Simulation summary

Crystal & Symmetry & System & Method & Remark & Result & experimental value \\
\hline
KFe2IO6 & R3 & - & HISS & doubtful: the cell is unstable against strain in DFT & c11 157.3 GPa; c12 63.00 GPa; c13 1.89 GPa; c33 57.16 GPa; c44 -12.06 GPa & - \\
ScGe & Cmcm & - & r2SCAN meta-GGA & - & lowest Γ-point phonon frequency excluding acoustic modes (imaginary reported as negative) 115.5 cm^-1 & - \\
Sc2TiGeN & P4/mmm & on the lattice of Sc2TiSnN & DFT (PBEsol) & - & net magnetic moment μ 0.09 μB/atom & - \\
ScIn2AlN4 & Cmmm & - & DFT (PBEsol) & - & CBM effective mass 0.16 m_e & - \\
Al3PAs2 & P3m1 & +1% uniaxial strain along [1-100] & r2SCAN meta-GGA & - & energy difference ΔE with respect to the unstrained lattice 0.851 meV atom⁻¹; applied uniaxial stress (σ > 0 for tension) 1.245 GPa & - \\
RbLiZrF6 & P312 & - & r2SCAN meta-GGA & - & static ε_r 5.8 & - \\
Tl2Au2Se3S & Amm2 & +2.4% uniaxial strain along [010], other dimensions held & revTPSS & - & mean density of states in a window of roughly ±0.2 eV centred on E_F 0.052 states/eV per atom & - \\
Sr3SbBr3 & Pm-3m & - & r²SCAN+SOC & - & hole effective mass m_h* harmonically averaged over directions 0.349 m_e & - \\
Eu2PdCuP2 & P-6m2 & on the lattice of Ca2PdCuP2 & DFT (PBEsol) & - & lowest Γ-point phonon frequency excluding acoustic modes (imaginary reported as negative) 60.36 cm^-1 & - \\
Cd2Zn3O5 & I-4m2 & - & HSE06 hybrid DFT & - & calculated E_g (direct) 1.593 eV & Cd0.4Zn0.6O (alloy, wurtzite, P63mc): optical gap = 2.95 eV (direct, electrodeposited polycrystalline film, optical transmission) \\
Ca2PdCuN2 & Pmmm & - & PET-OMat-S (machine-learned potential) & without LO-TO splitting & top zone-centre optical mode 807 cm^-1 & - \\
Sr2FeH6 & Fm-3m & - & DFT-LDA & - & CBM effective mass 1.06 m_e & - \\
dibarium germanate & Ama2 & - & r2SCAN meta-GGA & doubtful & hole effective mass m_h* harmonically averaged over directions 2.441 m_e & - \\
TaCr2Mn & F-43m & - & HSE06 hybrid DFT & - & mean atomic volume 12.6 Å^3/atom & - \\
orthorhombic PtSi & Pnma & +3% biaxial strain in the (100) plane, other dimensions held & r2SCAN meta-GGA & without LO-TO splitting & top zone-centre optical mode 384 cm^-1 & - \\
SrSnS2 & P4/mmm & - & TASK & - & CBM effective mass 0.14 m_e & - \\
Na3GaP2O8 & C2/m & - & mTASK & - & CBM effective mass 0.69 m_e & - \\
La4P3Se & I4/mmm & - & DFT (PBEsol) & - & c33 189.6 GPa; c44 30.53 GPa; ν_H 0.257; longitudinal sound velocity v_l (polycrystalline) 5.010 km/s; polycrystalline shear wave velocity 2.864 km/s; θ_D from the mean sound velocity 316.5 K & - \\
BaSrCa2P2O & I4mm & +1% uniaxial strain along [001] & HSE06 hybrid DFT & - & lowest Γ-point phonon frequency excluding acoustic modes (imaginary reported as negative) 81.97 cm^-1 & - \\
NiGaSn & F-43m & - & r²SCAN+rVV10 & - & E_form -0.26 eV/atom & - \\
sulfuryl dichloride & Fdd2 & at 4 GPa & DD-r²SCANH & - & calculated band gap 7.41 eV & - \\
chalcostibite copper antimony disulphide & Pnma & at 2 GPa & PET-OMat-S (machine-learned potential) & - & Tr(κ_L)/3 at room temperature 2.928 W/(m K); Tr(κ_L)/3 at room temperature with zero isotopic mass variance 2.939 W/(m K) & CuSbS2 (Pnma) at ambient pressure: thermal conductivity = 1.5 W/(m K) (300 K) \\
MgCoGa & I4mm & - & r2SCAN meta-GGA & without LO-TO splitting & top zone-centre optical mode 314 cm^-1 & - \\
Ag2AlGaS3Te & P1 & - & r²SCAN+D4 & - & calculated band gap 1.74 eV & - \\